| Formula | Space group | System | Theory | Remark | Result | measured |
|---|---|---|---|---|---|---|
| GeSi2 | P-3m1 | +1.2% biaxial strain in the (0001) plane | GGA-PBEsol | - | lattice strain Δd/d_0 of the (0001) planes -0.484 % | - |
| MoTaW | Fmm2 | +3% biaxial strain in the (001) plane | MACE-MPA-0 (machine-learned potential) | - | E(ε) − E(0) 36.98 meV atom⁻¹; mean in-plane normal stress in the tension-positive convention 10.90 GPa | - |
| AlB6N7 | Fmm2 | at 2 GPa | r2SCAN+D3(BJ) | - | maximum first-shell bond length around aluminum 1.742 angstrom; volumetric change -4.460 % | - |
| BCl2KO3Zn2 | R32 | - | GGA-PBEsol | - | volume per atom 20.3 Å3/atom | - |
| Al2BN3 | - | freestanding sheet, +2% biaxial strain in its plane | GGA-PBEsol | - | E_vac − E_CBM 2.25 eV | - |
| CN3Ti4 | R-3m | +1.5% biaxial strain in the (0001) plane | GFN1-xTB (tight binding) | - | volume per atom 9.5 Å3/atom | - |
| tin dioxide | P6222 | - | PET-OMat-S (machine-learned potential) | - | volume per atom 23.1 Å3/atom | SnO2 (P42/mnm): volume = 11.92 Å³/atom (diffraction) |
| Bi2LaNd | R-3m | +3% biaxial strain in the (0001) plane | GGA-PBE | - | volume per atom 37.0 Å3/atom | - |
| ordered CdSe0.25Te0.75 | Pm | - | HSE06@PBE | - | calculated E_gap 1.21 eV | - |
| LaLiO6Ru2 | P4/mmm | - | SevenNet-l3i5 (machine-learned potential) | - | volume per atom 12.3 Å3/atom | - |
| zinc selenide | P63mc | on the lattice of ZnS | HSE03 | - | calculated E_gap 3.09 eV | unstrained ZnSe (wurtzite, P63mc): band gap = 2.83 eV (300 K, direct) |
| cotunnite hafnium oxide | - | -1% biaxial strain in the (010) plane | DFT-LDA | - | calculated E_gap 3.45 eV | unstrained HfO2 (phase not stated): band gap = 5.8 eV |
| Cl6CuK2Pb | Fm-3m | at 0.5 GPa | GGA-PBEsol | doubtful | average DOS within approximately ±0.2 eV of the Fermi level 0.166 states/eV per atom | - |
| γ-N3Nb4 | - | +2% biaxial strain in the (001) plane | GGA-PBEsol | - | lattice strain Δd/d_0 of the (001) planes -0.830 % | - |
| ordered W0.5Mo0.5SSe | P-6m2 | - | r2SCAN meta-GGA | - | reciprocal of the direction-averaged inverse hole effective mass 0.719 m_0 | - |
| mercuric bromide | P42/nmc | -2% biaxial strain in the (001) plane | r2SCAN+D3(BJ) | - | E(ε) − E(0) 1.400 meV atom⁻¹; mean in-plane normal stress in the tension-positive convention -0.337 GPa | - |
| Na2ZnHfO4 | C2/m | - | GGA-PBEsol | - | lowest zone-centre optic mode frequency (negative when imaginary) 102.9 cm⁻¹ | - |
| B2 RuZr | - | on the lattice of CuZr | GGA-PBEsol | - | bulk modulus B_0 205 GPa | - |
| BiGeSbTe4 | - | freestanding sheet | DFT-LDA | - | reciprocal of the direction-averaged inverse hole effective mass 0.425 m_0 | - |
| HgSeSnTe | P4/mmm | - | GGA-PBEsol | - | density ρ 8.173 g/cm^3; average nearest-neighbor distance 2.950 angstrom; a 4.173 angstrom; lattice parameter c 6.137 angstrom; average Hg-site bond length (6 nearest neighbors) 2.990 angstrom | - |
| Ca2HfO6Ru | C2/m | - | GGA-PBEsol | - | net magnetization 0.20 μ_B/atom | - |
| Na6Cl5Br | Cmmm | - | GGA-PBE | - | formation enthalpy -1.80 eV per atom | - |
| ordered Ge1.5Si1.5N4 | P-6 | - | GGA-PBEsol | - | a 7.835 angstrom; lattice parameter c 2.995 angstrom; density ρ 4.320 g/cm^3; average nearest-neighbor distance 1.766 angstrom | - |
| CoSb9Ti5 | P4/n | - | GGA-PBE | - | formation enthalpy -0.31 eV per atom | - |
| LaO6Sc2Y | Fm-3m | - | GGA-PBE | - | reciprocal of the direction-averaged inverse hole effective mass 0.710 m_0 | - |
| N4Nb3Ti | P-6m2 | - | PET-OMat-S (machine-learned potential) | without LO-TO splitting | ω_max(Γ) 642 cm⁻¹ | - |
| BaO6Ta3 | R3m | - | GGA-PBE | - | average DOS within approximately ±0.2 eV of the Fermi level 0.322 states/eV per atom | - |
| WAg | Cmme | - | GGA-PBEsol | - | a 3.145 angstrom; lattice parameter b 4.430 angstrom; lattice parameter c 9.274 angstrom; density ρ 14.99 g/cm^3; average nearest-neighbor distance 2.706 angstrom | - |
| N8Si5Ti | Pm | - | HSE06 hybrid DFT | - | calculated direct gap E_g,dir 3.660 eV | - |
| FePd4Pt3 | I4/mmm | - | PW91 | - | net magnetization 0.62 μ_B/atom | - |
| AlLiO6Ti2 | Pmm2 | - | GGA-PBE | doubtful | conduction-band effective mass 2.11 m_0 | - |
| ordered Si0.125Ge0.875 | Amm2 | - | GGA-PBEsol | - | volume per atom 22.6 Å3/atom | - |